Simulation summary

Formula, Space group, System, experimental value, Method, Result
Al, -, -, volume 16.60 Å³/atom (diffraction), r2SCAN meta-GGA, average volume per atom 15.8 Å³/atom
NaLiTa2S6, R32, at 15 GPa, -, DFT (PBEsol), volumetric strain -13.43 %
Re2N, P63/mmc, -, -, RPBE, average DOS within approximately ±0.2 eV of the Fermi level 0.375 states/eV per atom
AlGa2SbAs2, I-4m2, -, -, r2SCAN meta-GGA, average electron effective mass 0.07 m_0
PbTiCl6, R3, -, -, vdW-DF2, K_0 22 GPa
HgPbTe2, R-3m, at a pressure of 1 GPa, -, DFT-LDA, average DOS within approximately ±0.2 eV of the Fermi level 0.350 states/eV per atom; average electron speed at the Fermi level 8.191 10⁵ m/s
AlNbO4, Cmmm, -, -, SevenNet-l3i5 (machine-learned potential), K_0 203 GPa
WNbS4, -, 2D sheet, -, DFT (PBEsol), work function 6.03 eV